DFT results

ScB<sub>3</sub>As<sub>4</sub> (P-4m2)
functional: LDA
density of states within about 0.2 eV of the Fermi level: 0.482 states/eV per atom

L12 TiZn3 (Pm-3m)
functional: PET-OMAD-S (machine-learned potential)
formation energy: -0.22 eV/atom

ordered Sn<sub>0.125</sub>Si<sub>0.875</sub> (P-4m2)
functional: LAK
theoretical band gap: 0.79 eV

TaGe<sub>2</sub> (P6<sub>2</sub>22), at 20 GPa
functional: LDA
volume: 14.1 Å³/atom
measured: TaGe2 (P6222) at ambient pressure: volume = 15.79 Å³/atom (diffraction)

AgCuCdSiTe<sub>4</sub> (I-4)
functional: r2SCAN
volume: 29.7 Å³/atom

MgTa<sub>2</sub>O<sub>6</sub> (C2/m)
functional: N12
remark: doubtful
electron effective mass: 1.76 m_e

CsNa<sub>2</sub>SbSe<sub>4</sub> (I-42m)
functional: LDA
remark: doubtful
electron effective mass: 0.77 m_e

Ca<sub>2</sub>BiBr (R-3m)
functional: LDA
lowest optical phonon at the zone centre (negative if imaginary): 52.20 cm⁻¹

Au2S (Pn-3m)
functional: PBEsol
bulk modulus: 82 GPa
measured: bulk modulus = 18.6 GPa (cubic cuprite-type, powder, 300 K, diamond-anvil cell synchrotron XRD)

SrCa<sub>2</sub>Cd<sub>3</sub>O<sub>6</sub> (C2/m)
functional: PBEsol
formation energy: -2.03 eV/atom

Mg<sub>3</sub>GaC (Pm-3m)
functional: HSE06
bulk modulus: 68 GPa

Sc<sub>3</sub>YAlN<sub>5</sub> (I4mm)
functional: r2SCAN
remark: without LO-TO splitting
highest zone-center phonon: 818 cm-1

NbPt<sub>2</sub> (I4/mmm)
functional: PBEsol
volume: 15.9 Å³/atom
measured: NbPt2 (Immm): volume = 15.60 Å³/atom (diffraction)

RuIr (Pmma)
functional: r2SCAN
density of states within about 0.2 eV of the Fermi level: 0.878 states/eV per atom
mean Fermi velocity: 5.257 10⁵ m/s
Drude plasma energy (mean over directions): 8.309 eV
resistivity times mean free path, ρλ (mean over directions): 4.899 10⁻¹⁶ Ω m²

Ti<sub>6</sub>W<sub>3</sub>Ni<sub>2</sub>Pd (Immm)
functional: optPBE-vdW
remark: doubtful: it includes the strain energy of another functional's geometry
formation energy: -0.22 eV/atom

BaAsO<sub>3</sub> (Fm-3m)
functional: GW (G0W0@r²SCAN)
theoretical smallest direct gap: 2.801 eV

tetragonal GeP (I4mm)
functional: LDA
density of states within about 0.2 eV of the Fermi level: 0.197 states/eV per atom
mean Fermi velocity: 15.27 10⁵ m/s

Rh<sub>5</sub>Ru (P4/mmm)
functional: PBEsol
resistivity at 300 K: 7.0 μΩ cm

RuLaBa2O6 (R-3), (0001) biaxial strain, ε = -1.5%
functional: HSE06
remark: not the ground state
strain normal to the (0001) plane: 2.051 %

TiCu3 (P63/mmc), on the lattice of TiRh3
functional: r2SCAN
mean distance to the nearest neighbour: 2.664 Å
mean distance from the Cu site to its 12 nearest neighbours: 2.700 Å

TiW<sub>2</sub>C<sub>2</sub> (Immm)
functional: SevenNet-l3i5 (machine-learned potential)
remark: without LO-TO splitting
highest zone-center phonon: 622 cm-1

Nb2W (I4/mmm)
functional: HSE06
density of states within about 0.2 eV of the Fermi level: 0.827 states/eV per atom
mean Fermi velocity: 6.007 10⁵ m/s

ZrW<sub>3</sub>O<sub>8</sub> (P1)
functional: rSCAN
density of states within about 0.4 eV of the Fermi level: 0.353 states/eV per atom

delta-HfN, +1.6% uniaxial strain along [111]
functional: HSE06
volume: 11.6 Å³/atom
measured: unstrained HfN (Fm-3m): volume = 11.53 Å³/atom (diffraction)

Hf<sub>2</sub>CS (R3m)
functional: SCAN
formation energy: -1.49 eV/atom

Zn<sub>2</sub>Ni<sub>3</sub>Si (R-3m)
functional: mBEEF
formation energy: -0.30 eV/atom

Au (Fm-3m), +1.5% biaxial strain in the (111) plane
functional: LDA
density of states within about 0.2 eV of the Fermi level: 0.282 states/eV per atom
mean Fermi velocity: 13.46 10⁵ m/s
Drude plasma energy (mean over directions): 8.969 eV
Drude plasma energy (in the basal plane): 8.939 eV
Drude plasma energy (along c): 9.029 eV
resistivity times mean free path, ρλ (mean over directions): 8.337 10⁻¹⁶ Ω m²
measured: unstrained Au (Fm-3m): plasma energy = 9 eV, plasma energy = 9 eV (approximate, Drude plasma energy), plasma energy = 9.03 eV (Drude fit by eye to infrared optical constants)

MnNi2 (C2/m)
functional: r²SCAN+rVV10
remark: not the ground state
magnetic moment: 1.67 μB/atom

MgCd<sub>5</sub>S<sub>4</sub>Te<sub>2</sub> (P1)
functional: r2SCAN
remark: without LO-TO splitting
highest zone-center phonon: 332 cm-1

Ti<sub>5</sub>Mo (Cmmm)
functional: PET-OMat-S (machine-learned potential)
formation energy: -0.02 eV/atom

ZnO (R3m)
functional: LDA
theoretical smallest direct gap: 0.716 eV
measured: ZnO (P63mc): band gap = 3.4 eV (0 K)

MoW<sub>2</sub>N<sub>6</sub> (C222), at 1.5 GPa
functional: HSE06
theoretical smallest direct gap: 1.632 eV